According to CHGNet 0.3.0 (machine-learned potential), Co5Ge2Pd3Si2 (#25) (remark: doubtful: it relaxed to a cell whose proportions differ from the given one's by over 8%) has a volume of 12.9 Å³/atom.
At the WC level, Ba2InBi (Amm2) shows a volume of 39.5 Å³/atom.
According to SevenNet-0 (machine-learned potential), CGe3 (#12) (-2% (010) biaxial strain) has a volume of 17.0 Å³/atom.
Experimentally, SiP2O7 (P21/c) has a volume of 10.88 Å³/atom (diffraction). At the MACE-MPA-0+D3(BJ) (machine-learned potential) level, silicon pyrophosphate (SiP2O7) (#176) (P63/m symmetry prior to optimization) shows a volume of 11.7 Å³/atom.
Measurements on unstrained Br2CaH12O6 (P321) find a volume of 11.04 Å³/atom (diffraction). At the MACE-MPA-0 (machine-learned potential) level, Br2CaH12O6 (#150) (-1% [0001] uniaxial strain) shows a volume of 11.3 Å³/atom.
Measurements on unstrained SrF2 (Fm-3m) find a volume of 16.26 Å³/atom (diffraction). At the PBE+D3(BJ)+SOC level, cubic strontium fluoride (+2% (110) biaxial strain) shows a volume of 16.6 Å³/atom.
At the PBEsol level, AlAsInN (#25) shows a volume of 18.1 Å³/atom.
At the r2SCAN level, C2Na2Pt (#164) shows a volume of 17.9 Å³/atom.
According to r2SCAN+rVV10, sulvanite-type copper tantalum sulfide has a volume of 20.2 Å³/atom.
Measurements on unstrained SiO2 (P6222) find a volume of 13.23 Å³/atom (diffraction). At the non-SCC DFTB (tight binding) level, β-quartz silicon dioxide (-1% (10-10) biaxial strain) shows a volume of 12.9 Å³/atom.
According to PBE, HgLaNiSi (#65) has a volume of 20.9 Å³/atom.
At the PBEsol level, HfN2W (#187) (+3% (0001) biaxial strain) shows a volume of 10.9 Å³/atom.
According to LDA, tungsten difluoride dioxide (WO2F2) (#26) (-2% (100) biaxial strain) has a volume of 17.6 Å³/atom.
Experiment gives Pd2Si (P-62m) a volume of 13.94 Å³/atom (diffraction). According to RPBE, Pd2Si (I4/mmm) has a volume of 16.1 Å³/atom.
According to LAK, ordered In0.5Ga0.5Bi (#160) has a volume of 38.5 Å³/atom.
As measured, CaCl2 (Pnnm) has a volume of 28.09 Å³/atom (diffraction). According to PW91, hydrophilite (calcium chloride) has a volume of 28.9 Å³/atom.
As measured, TiO2 (P42/mnm) at ambient pressure has a volume of 10.39 Å³/atom (diffraction). At the PET-MAD-S 1.6 (machine-learned potential) level, titania (TiO2) (#137) (at 8 GPa) shows a volume of 9.4 Å³/atom.
According to PBE, Fe2MnNi7Pt2 (#25) has a volume of 12.1 Å³/atom.
According to optB88-vdW, Ba2HfO6Pb (#87) has a volume of 15.6 Å³/atom.
At the PET-MAD-S 1.6 (machine-learned potential) level, Ag5CuSn2 (#6) (-1.5% [001] uniaxial strain) shows a volume of 18.0 Å³/atom.
According to MACE-MPA-0 (machine-learned potential), GaN6Sc5 (#164) has a volume of 11.2 Å³/atom.
In experiments on Li (Im-3m), the volume is 21.61 Å³/atom (293 K, diffraction). According to r2SCAN, body-centered cubic lithium metal has a volume of 21.1 Å³/atom.
Experimentally, AgBiSe2 (R-3m) has a volume of 24.77 Å³/atom (diffraction). At the PBE level, beta-silver bismuth selenide shows a volume of 25.3 Å³/atom.
When C (Fd-3m) is measured, the volume is 5.67 Å³/atom (diffraction). At the SevenNet-l3i5 (machine-learned potential) level, cubic diamond (carbon) shows a volume of 5.7 Å³/atom.